Computed values

Mg4Ag2Cu [R-3m, #166] | HSE06 | density of states within about 0.4 eV of the Fermi level: 0.286 states/eV per atom
BiBr [P-1, #2] | HSE06+D3(BJ) | theoretical widest gap near the Fermi level: 0.992 eV | theoretical gap between filled and empty levels: 0.992 eV; vs measured: BiBr (C2/m): band gap = 0.22 eV (infrared absorption at room temperature)
CaY4Pt5, (101) film, about 10 Å thick ({510} on the underlying cubic axes), with Au for the outermost Pt | BLYP | work function: 2.69 eV
HfTeHI [R3m, #160], 2D form, 1 layer | LDA (remark: doubtful) | ionization energy: 4.35 eV
Ag2GeTe3 (010) [Cmc21, #36], 11.4 Å film | SCAN+rVV10 (remark: doubtful: it includes the strain energy of another functional's geometry) | surface energy: 0.28 J/m2
Hf2Ni3Cu4 [C2/m, #12], Sc_Hf, 1 in 8 | PBEsol | substitution energy: -0.02 eV
MgHg4SeTe4 [Imm2, #44] | PBEsol | volume: 32.9 Å³/atom
BaTlO6I [P312], neutral Cu interstitial, 27-atom cell | HSE06 (remark: doubtful: a label or description may not fit the structure that was computed) | largest shift of a host atom: 2.338 Å
PbAt2 [R-3m], sheet, 1 layer | r²SCAN+rVV10 | hole mass (harmonic mean over directions): 0.980 m_e
NiPd3Si4 [I4mm, #107] | r²SCAN | density: 7.511 g/cm³ | mean distance to the nearest neighbour: 2.413 Å | lattice constant a: 4.694 Å | lattice constant c: 9.840 Å | mean distance from Ni to its 10 nearest neighbours: 2.616 Å | mean distance from Pd to its 10 nearest neighbours: 2.644 Å
Fe2NiTe2 [Ibam], sheet, 2 layers | r²SCAN+rVV10 | net magnetic moment: 1.41 μB/atom
YScIr [P-62m] | MACE-MPA-0 (machine-learned potential) | formation energy: -0.77 eV/atom
YRhAl5 [P4/mmm, #123] | r²SCAN+rVV10 (remark: doubtful) | density of states within about 0.4 eV of the Fermi level: 0.228 states/eV per atom
Ca3Cu4Si2 [C2/m] | PET-OMat-S (machine-learned potential) | volume: 19.6 Å³/atom
Ta2NbMo5 [I4/mmm, #139] | r²SCAN+SOC (remark: doubtful: it includes the strain energy of another functional's geometry) | formation energy: -0.16 eV/atom
Ru2NiCuAl4 [Cm, #8] | PBEsol | density of states within about 0.4 eV of the Fermi level: 0.355 states/eV per atom
InClBr2 [P1, #1], 2D form, 1 layer | rVV10 | cleavage energy: 0.22 J/m2
Pt5PdCu4 (110) [P4/mmm, #123], 5.8 Å film | r²SCAN | mean distance to the nearest neighbour: 2.616 Å | distance between the film's outermost nuclei: 3.970 Å | shortest distance between two atoms: 2.573 Å
FePt3 (0001) [P63/mmc, #194], 8.9 Å film | r²SCAN (remark: doubtful) | density of states within about 0.2 eV of the Fermi level: 0.823 states/eV per atom | spin polarisation near the Fermi level: -19.96 %
AgCu9 [C2/m], (100) surface, 16.2 Å film | r²SCAN | surface energy: 1.78 J/m2
CaRhSiN [P4/nmm] | PBEsol | density of states within about 0.2 eV of the Fermi level: 0.177 states/eV per atom | shear modulus (Hill average): 59.03 GPa | Young's modulus (Hill average): 153.2 GPa | elastic constant C11: 161.5 GPa | elastic constant C12: 99.80 GPa | elastic constant C13: 96.73 GPa
Pt2Sn3 [P63/mmc, #194], Ru_Sn (10-fold site), 16.7% Ru | WC | density of states within about 0.4 eV of the Fermi level: 0.649 states/eV per atom
Hf2Pt9Ga [P4/mmm], neutral Pt-on-Hf antisite, 24-atom cell | HSE06 | density of states within about 0.4 eV of the Fermi level: 0.555 states/eV per atom
WMoSe4 [P-6m2, #187], neutral Mo_i, 24-atom cell | rVV10 (remark: doubtful: the moment doesn't fit the electron count, so bands are partly filled on this k-mesh) | theoretical gap between filled and empty levels: 0.000 eV